According to rev-vdW-DF2, Au2SnSTe2 [P3m1] has a calculated bandgap of 0.00 eV.
According to GGA-PBEsol, BeZnS2 [P-4m2] (-1.5% biaxial strain parallel to (001)) has a lowest ω_opt(Γ) (< 0 if imaginary) of 142.8 cm⁻¹.
At the rVV10 level, Sn7Ge3Pb2 [P3m1] shows a D(E) averaged from about 0.4 eV below to about 0.4 eV above E_F of 0.168 states/eV per atom.
According to GGA-PBEsol, BaAuMg2Si [I4mm] has a D(E) averaged from about 0.2 eV below to about 0.2 eV above E_F of 0.400 states/eV per atom, a G_VRH of 30.74 GPa, an isotropic Young's modulus in the Voigt–Reuss–Hill (VRH) scheme of 77.77 GPa, an elastic stiffness coefficient c11 of 99.44 GPa, an elastic stiffness coefficient c12 of 22.62 GPa and an elastic stiffness coefficient c13 of 41.47 GPa.
According to TM, BaLa2YRu [P4/mmm] has a heat of formation of -0.02 eV atom⁻¹.
According to HSE, LiZrSe2 [P-3m1] has a volume per atom of 19.9 Å3/atom.
In the lab, ZnTe (F-43m) shows a thermal conductivity of 18 W/(m K) (300 K). In the lab, ZnTe (cubic, F-43m) shows a thermal conductivity of 0.18 W/(cm K) (300 K). At the r²SCAN level, wurtzite zinc telluride [P63mc] (remark: doubtful: the differences between the cells may be largely numerical noise or rounding) shows a Tr(κ_L)/3 at room temperature of 17.63 W/m·K, a κ_L perpendicular to c at room temperature of 17.48 W/m·K, a lattice thermal conductivity parallel to c (300 K) of 17.94 W/m·K and a directionally averaged lattice thermal conductivity at room temperature without isotope scattering of 18.29 W/m·K.
According to MACE-MPA-0 (machine-learned potential), MnCo3Ga4 [P4/mmm] (remark: without LO-TO splitting) has an ω_max(Γ) of 226 cm⁻¹.
At the LAK level, CaHfGeO5 [C2/c] (remark: doubtful: it includes the strain energy of another functional's geometry) shows a heat of formation of -3.10 eV atom⁻¹.
At the SCAN+rVV10 level, BiSbTe3 [P2/m] (at p = 0.5 GPa) (remark: doubtful: the gap is so narrow that the bands may be crossed or inverted) shows a calculated bandgap of 0.04 eV.
At the GGA-PBEsol level, TaW3CN3 [Pmm2] (in the unit cell of VW3CN3) shows an electron-phonon coupling constant λ of 0.625 and an electron mean free path λ (300 K) of 6.444 nm.
At the r²SCAN level, MoNiSn [P63/mmc] (on the lattice of NbNiSn) shows a net magnetic moment μ of 0.46 Bohr magnetons per atom.
At the GGA-PBEsol level, Hf4N4SO [Cmmm] shows a G_VRH of 36.06 GPa, an isotropic Young's modulus in the Voigt–Reuss–Hill (VRH) scheme of 100.1 GPa, a highest zone-center phonon frequency of the computed cell of 789.1 cm⁻¹, a Hill-averaged Poisson ratio of 0.388, a longitudinal wave velocity of the polycrystalline aggregate of 5.159 km/s and a polycrystalline shear wave velocity of 2.209 km/s.
According to LMBJ, SrLaAuSTe2 [Cmcm] has a hole eff. mass (directional harmonic avg.) of 0.639 mₑ.
At the r²SCAN level, Hf4Au4InGa3 [P-43m] (at p = 3 GPa) shows a calculated E_g^dir of 0.667 eV.
According to revTPSS, SrCaS2 [R-3m] (remark: doubtful: it includes the strain energy of another functional's geometry) has a heat of formation of -2.26 eV atom⁻¹.